DFT results

We ran TPSS on a 2D form of As₄Se₄BrClI₂ (+2.25% uniaxial strain along a shortest lattice vector, other dimensions held) (remark: doubtful: the k-points may have missed a band edge, or a crossing of bands) and found that its effective mass of electrons is 0.38 m0.
When orthorhombic Fe₂CoNi (#47) (+2% biaxial strain in the (100) plane) is calculated with DFT (PBEsol), the atomic volume is 11.1 Å3/atom.
We ran DFT (PBE) on orthorhombic W₂MoSi₆ (#21) (+1% uniaxial strain along [001]) and found that its longest Mo bond length in the first coordination shell is 2.687 Å and its average strain perpendicular to the loading direction is -0.270 %.
We ran PBE+D3(BJ) on hexagonal InB₇P₈ (#187) and found that its D_calc is 2.732 g/cm3, its average nearest-neighbour interatomic distance is 1.900 Å, its unit-cell edge length a is 6.678 Å, its c is 6.900 Å and its average distance from the In site to its 3 nearest neighbors is 2.212 Å.
We ran DFT (PBEsol) on rhombohedral Na₂HCl (#166) (-1.6% biaxial strain in the (0001) plane) (remark: without LO-TO splitting) and found that its highest Γ-point phonon frequency is 673 cm⁻¹.
We ran DFT (PBE) on A-type yttrium oxide (at 10 GPa) and found that its effective mass of electrons is 0.81 m0.
When α-Ti (P63/mmc) (+1.5% uniaxial strain along [0001]) is calculated with DFT (PBEsol), the lowest optical-branch frequency at the BZ center (negative for an imaginary mode) is 125.2 cm⁻¹.
When a 2D form of bismuth telluride (Bi₂Te₃) is calculated with HSE06+D3(BJ), the theoretical min. direct gap is 1.704 eV.
When rhombohedral Co₃PdMn₃ (#146) is calculated with PET-OMat-S (machine-learned potential), the compression modulus is 45 GPa.
When tetragonal TiWRu₂ (#123) (-4.5% biaxial strain in the (001) plane) is calculated with MACE-MPA-0 (machine-learned potential), the ΔE vs. the undeformed cell is 79.48 meV per atom and the mean biaxial stress (tension positive) is -19.24 GPa.
When monoclinic Rb₂NiP₂O₇ (#8) is calculated with PBE+U, the magnetization M is 0.17 μB/atom.
We ran HSEsol on MgSn2ZnO4 (P4/nmm) (at 3 GPa) and found that its theoretical bandgap energy is 1.71 eV.
When trigonal Si₃Ge₂Sn (#156) (+1% uniaxial strain along [1-100]) is calculated with DFT (PBE), the density of states within about 0.2 eV of the Fermi energy is 0.065 states/eV per atom, the ΔE vs. the undeformed cell is 0.705 meV per atom and the uniaxial stress (tension positive) is 1.051 GPa.
When CdI2 (P3m1) is measured, the volume is 35.45 Å³/atom (diffraction). When rhombohedral cadmium iodide (CdI₂) (#166) is calculated with PBE+D3(BJ), the atomic volume is 35.6 Å3/atom.
We ran PET-OMat-S (machine-learned potential) on a 2D form of NiFePBr (+1.6% uniaxial strain in its plane, at right angles to a shortest lattice vector, other dimensions held) and found that its lowest optical-branch frequency at the BZ center (negative for an imaginary mode) is 91.89 cm⁻¹.
We ran DFT (PBEsol) on monoclinic MnFe₂Ni₃ (#12) (-0.5% biaxial strain in the (100) plane) and found that its atomic volume is 10.8 Å3/atom.
In experiments on unstrained SiC (R3m), the volume is 10.33 Å³/atom (diffraction). We ran PET-MAD-S 1.6+D3(BJ) (machine-learned potential) on 4H-SiC (P63mc) (-0.5% biaxial strain in the (10-10) plane) and found that its atomic volume is 10.2 Å3/atom.
When orthorhombic HfVSi₂ (#31) is calculated with rSCAN, the density of states within about 0.2 eV of the Fermi energy is 0.562 states/eV per atom.
We ran DFT (LDA) on rhombohedral HgZnSeTe (#160) and found that its compression modulus is 56 GPa.
We ran Stillinger-Weber (force field) on tetragonal ordered CdSe₀.₅Te₀.₅ (#115) and found that its atomic volume is 30.7 Å3/atom.
Experiment gives unstrained CrF2 (distorted rutile, P21/c) an ordered moment of 3.96 μB (for Cr). We ran DFT (PBEsol) on monoclinic chromium(II) fluoride (CrF₂) (#14) (+2.25% uniaxial strain along [100], other dimensions held) and found that its largest atomic spin magnetic moment is 3.459 μB, its ΔE vs. the undeformed cell is 0.775 meV per atom and its uniaxial stress (tension positive) is 1.477 GPa.
We ran DFT (LDA) on rhombohedral Co₄NiSi₁₀ (#166) and found that its density of states within about 0.4 eV of the Fermi energy is 0.272 states/eV per atom.
When HgAl2Te4 (I-4) is calculated with DFT (LDA), the theoretical min. direct gap is 1.384 eV.
When hexagonal TiCrB (#189) is calculated with PET-OMat-S (machine-learned potential), the formation energy per atom is -0.45 eV per atom.
We ran DFT (PBEsol) on tetragonal ZrSi₂N₄ (#122) and found that its theoretical bandgap energy is 2.67 eV.
When monoclinic Sb₄Se₂STe₃ (#8) is calculated with DFT (PBEsol) (remark: doubtful: the average over energy may be far from the value at the Fermi level itself, and can even change the other way), the density of states within about 0.2 eV of the Fermi energy is 0.202 states/eV per atom.
When trigonal ordered TiS₁.₅Se₀.₅ (#156) is calculated with DFT (LDA), the elastic stiffness c33 is 61.65 GPa and the elastic stiffness c44 is 21.49 GPa.
We ran CHGNet 0.3.0 (machine-learned potential) on TiWO5 (Amm2) and found that its atomic volume is 13.4 Å3/atom.
We ran DFT (PBEsol) on LuScSi2O7 (C2/c) (C2 order with 33% unlike pairs) (remark: doubtful: a label or description may not fit the structure that was computed) and found that its theoretical bandgap energy is 4.47 eV.
We ran PBE+D3(BJ) on As2P5Br3 (Cm) and found that its formation energy per atom is -0.08 eV per atom.
When a 2D form of germanium selenide (GeSe) is calculated with DFT (PBEsol), the lowest optical-branch frequency at the BZ center (negative for an imaginary mode) is 190.2 cm⁻¹.
We ran RPBE+D3 on monoclinic ordered Sn₀.₅Si₀.₅O₂ (#4) (at 6 GPa) and found that its direction-averaged hole mass m_h (harmonic mean) is 2.155 m0.